Computed values

revPBE predicts that AlBr$_3$ [P2$_1$/c] (remark: it relaxed far from the starting structure) has a volume per atom of 67.9 Å³ per atom. Measurements on AlBr3 (P21/c) find a volume of 33.86 Å³/atom (diffraction).
HSEsol predicts that rutile MgF$_2$ [P4$_2$/mnm] has a volume per atom of 10.7 Å³ per atom. Experimentally, it has a volume of 10.88 Å³/atom (diffraction).